First-principles data

optB88-vdW gives the (11-20) surface of Pb2SSe (space group P3m1) (4.2 Å film) a CBM depth below vacuum of 3.56 eV. revPBE predicts that a neutral Li interstitial in YNbO4 (space group P21) (24-atom cell) has a total spin moment ms of the cell of 0.970 Bohr magnetons and a largest on-site spin moment of 0.352 Bohr magnetons. LDA gives Te substituting for I in demicheleite-(I) (BiSI) (space group Pnma) (1 in 8) a total spin moment ms of the cell of 1 Bohr magnetons and a largest on-site spin moment of 0.749 Bohr magnetons. HSE06@PBE predicts that the (110) surface of SiSn (space group F-43m) (8.6 Å film, hydrogen-capped) has a calculated band gap of 1.76 eV. GGA-PBE gives a (001)-oriented surface of monoclinic nickel cadmium antimonide NiCdSb4 (space group P2_1/c, No. 14) (t_film = 13.3 Å) an avg. NN distance rNN of 2.667 Å, a geometric slab thickness excluding atomic radii of 10.65 Å and a minimum interatomic distance of 2.551 Å. PBEsol+D3(BJ) predicts that a (001)-oriented surface of rock salt lanthanum monosulfide (space group Fm-3m, No. 225) (t_film = 5.8 Å) has a vacuum work function of 2.39 eV. Measurements on LaS (phase not stated) find a work function of 3.73 eV (1500 K, thermionic emission). PET-OMat-S (machine-learned potential) predicts that a Li substitutional on Fe (LiFe) in orthorhombic Cu2FeGeS4 (space group Fmm2, No. 42) (substituted fraction x = 1/4) has a substitution energy E_sub of -2.00 eV. PW91 predicts that a neutral O vacancy (site 5 of 5) in Ba2Pd7Hg3O14 (space group C2/m) (26-atom cell, from the pure elements) (remark: doubtful: it includes the strain energy of another functional's geometry) has an energy of formation of 1.82 eV. GGA-PBEsol gives trigonal lithium aluminum disulfide (space group P3m1, No. 156) a calculated largest spacing between adjacent energy levels near the Fermi level of 1.427 eV and a calculated HOMO-LUMO gap of 1.427 eV. GGA-PBE predicts that a (110)-oriented surface of orthorhombic iron nickel boride FeNi3B2 (space group Fmm2, No. 42) (t_film = 7.3 Å) has an avg. NN distance rNN of 2.031 Å, a geometric slab thickness excluding atomic radii of 6.383 Å and a minimum interatomic distance of 1.946 Å. r²SCAN+D3(BJ) predicts that a Ge substitutional on Sb (GeSb) in tetragonal lanthanum antimonide La2Sb (space group I4/mmm, No. 139) (10% Ge doping, +1.6% biaxial strain in the (001) plane) has a DOS near EF (about ±0.4 eV) of 1.081 states/eV per atom. PET-OMAD-S+D3(BJ) (machine-learned potential) gives monoclinic magnesium aluminum nitride Mg3Al2N4 (space group C2/c, No. 15) a heat of formation of -1.14 eV/atom. PET-OMat-S (machine-learned potential) gives rhombohedral Ge2SbTa (space group R3m, No. 160) (remark: doubtful: it relaxed to a cell whose proportions differ from the given one's by over 8%) an average volume per atom of 21.2 Å^3/atom. GGA-PBEsol gives Pb substituting for Sn in Si2GeSn (space group P-6m2) (1 in 8) a DOS near EF (about ±0.4 eV) of 0.133 states/eV per atom. GGA-PBE gives a (110) surface slab of Ni-Fe compound NiFe (t_film ≈ 9 Å, surface ∥ parent {100}_cubic) a DOS near EF (about ±0.2 eV) of 0.860 states/eV per atom and a largest on-site spin moment of 2.939 Bohr magnetons. r²SCAN gives a N substitutional on C (NC) in rock salt tantalum carbide (space group Fm-3m, No. 225) (substituted fraction x = 1/16) a DOS near EF (about ±0.4 eV) of 0.284 states/eV per atom. r²SCAN predicts that a (11-20)-oriented surface of δ-tungsten mononitride (t_film = 5.7 Å) has a N(EF) of 0.168 states/eV per atom. GGA-PBE predicts that a Ga substitutional on Sn (GaSn) in trigonal tin dioxide (space group P3_121, No. 152) (doped with 11.1% gallium) has a lattice parameter a of 5.460 Å, a c-axis lattice parameter of 6.323 Å, a mean dopant–neighbour distance over the 4 closest atoms of 1.859 Å and a relative change in volume per atom of -2.480 %. vdW-DF-C09 predicts that a P substitutional on S (PS) in monoclinic H2SSn2 (space group C2/m, No. 12) (substituted fraction x = 1/6) has a calculated HOMO-LUMO gap of 0.000 eV. GGA-PBEsol gives a (110)-oriented surface of tetragonal ordered Si0.5Ge0.5C (space group P4/mmm, No. 123) (t_film = 6.4 Å) a vacuum work function of 4.53 eV. LDA gives a (110)-oriented surface of zinc blende ZnS (space group F-43m, No. 216) (t_film = 15.4 Å) an ionization potential (IP) of 6.23 eV. Experimentally, it has an ionisation energy of 7.5 eV ((110) face, photoemission). GGA-PBEsol gives a (001) film of RhCo2 (about 12 Å thick ({110} on the underlying cubic axes), with Pt for the outermost Co) a net magnetization of 0.94 μ_B/atom. rSCAN gives c-silicon an average volume per atom of 20.1 Å^3/atom. In the lab, it shows a volume of 20.02 Å³/atom (298 K, diffraction). mBJ predicts that N substituting for O (3-fold site) in Na2CrO4 (space group Cmcm) (12.5% N) has a calculated HOMO-LUMO gap of 2.006 eV. MACE-MPA-0+D3(BJ) (machine-learned potential) gives tetragonal BiNbO8Si2 (space group I-4m2, No. 119) a heat of formation of -2.49 eV/atom. GGA-PBE predicts that a (11-20)-oriented surface of rhombohedral C2SiW (space group R3m, No. 160) (t_film = 9.3 Å) has an avg. NN distance rNN of 1.905 Å, a geometric slab thickness excluding atomic radii of 8.076 Å and a minimum interatomic distance of 1.806 Å. GGA-PBEsol predicts that a neutral Pt-on-Si antisite (PtSi) in orthorhombic titanium platinum silicide TiPtSi (space group Pnma, No. 62) (24-atom host supercell) has a mean radial displacement of the defect's first coordination shell (positive outward) of 0.034 Å and a largest displacement of a host atom of 0.207 Å. r²SCAN gives the neutral N interstitial (N_i) in tetragonal tantalum vanadium carbide TaVC2 (space group P4/mmm, No. 123) (32-atom host supercell) a largest displacement of a host atom of 0.375 Å. GGA-PBE predicts that orthorhombic Hf-Nb compound Hf2Nb3 (space group Fmmm, No. 69) has a DOS near EF (about ±0.2 eV) of 1.586 states/eV per atom. PBE+D3(BJ) predicts that a (11-20)-oriented surface of rhombohedral As4CdGa4Se (space group R3m, No. 160) (t_film = 8.2 Å) has a CBM depth below vacuum of 3.97 eV. SevenNet-l3i5 (machine-learned potential) predicts that orthorhombic Fe-Pt-Ni compound FePtNi2 (space group Pmmm, No. 47) has an average volume per atom of 12.4 Å^3/atom. PET-OMat-S (machine-learned potential) gives a (11-20)-oriented surface of trigonal indium gallium phosphide InGa2P3 (space group P3m1, No. 156) (t_film = 7.9 Å) a specific surface energy of 0.62 J/m².